DFT results

| formula | symmetry | system | measured | theory | remark | result |
|---|---|---|---|---|---|---|
| HfSiS | P4/nmm, tetragonal | - | band gap 0 eV (PbFCl-type tetragonal, metallic, no gap) | HSE06 | - | theoretical band gap E_g 0.00 eV |
| BaCu2S2 | I4/mmm | +3% biaxial strain in the (001) plane, other dimensions held | unstrained BaCu2S2 (phase not stated): band gap 2.3 eV | LDA | - | theoretical band gap E_g 0.25 eV |
| zincblende AlP | - | +1% biaxial strain in the (001) plane | unstrained AlP (zincblende, F-43m): smallest direct gap 3.62 eV (298 K) | GW (G0W0@PBE) | - | theoretical smallest direct gap 3.986 eV |
| HfTi3Ni4Sn4 | P-43m, cubic | - | - | SCAN | doubtful: it includes the strain energy of another functional's geometry | formation enthalpy -0.68 eV atom⁻¹ |
| CdZnSSe | P3m1, trigonal | on the lattice of HgZnSSe | - | PET-OMAD-S (machine-learned potential) | - | bulk elastic modulus 57 GPa |
| In2AlP2Sb | I-4m2, tetragonal | - | - | LDA | - | m_h* (harmonic average over directions) 0.118 mₑ |
| PbAg2S2 | P-3m1, trigonal | - | - | PET-OMat-S (machine-learned potential) | - | bulk elastic modulus 54 GPa |
| lonsdaleite Si | - | +0.75% shear strain between [1-100] and [11-20] | unstrained Si (diamond cubic, Fd-3m): thermal conductivity 150 W/(m K) (300 K); unstrained Si (diamond, Fd-3m): thermal conductivity 156 W/(m K) (293 K), thermal conductivity 1.5 W/(cm K) | PET-MAD-S 1.6 (machine-learned potential) | - | lowest ω_opt(Γ) (< 0 if imaginary) 119.3 cm^-1; mean phonon thermal conductivity κ_ph at a temperature of 300 K 130.8 W/(m K); κ_L (⊥ c, 300 K) 131.8 W/(m K); c-axis κ_lat at 300 K 128.7 W/(m K); mean κ_lat of the monoisotopic crystal at T = 300 K 140.3 W/(m K) |
| rocksalt PbS | - | +2.4% biaxial strain in the (001) plane | - | r2SCAN | - | elastic strain energy 12.98 meV per atom; average in-plane stress (tensile positive) 3.102 GPa |
| Cd2STe | P3m1, trigonal | - | - | PBEsol | - | bulk elastic modulus 48 GPa |
| WSiC2 | R3m | - | - | PBEsol | - | C13 125.7 GPa; C33 461.9 GPa; C44 80.24 GPa; orientationally averaged unscreened plasma frequency 3.598 eV; ħω_p,ab 3.892 eV; ħω_p,c 2.923 eV |
| Ba2N | R-3m | +2.4% biaxial strain in the (0001) plane, other dimensions held | - | PBE | - | electronic density of states near the Fermi level (within about 0.2 eV) 0.579 states/eV per atom; mean carrier speed at the Fermi energy 2.889 10⁵ m/s |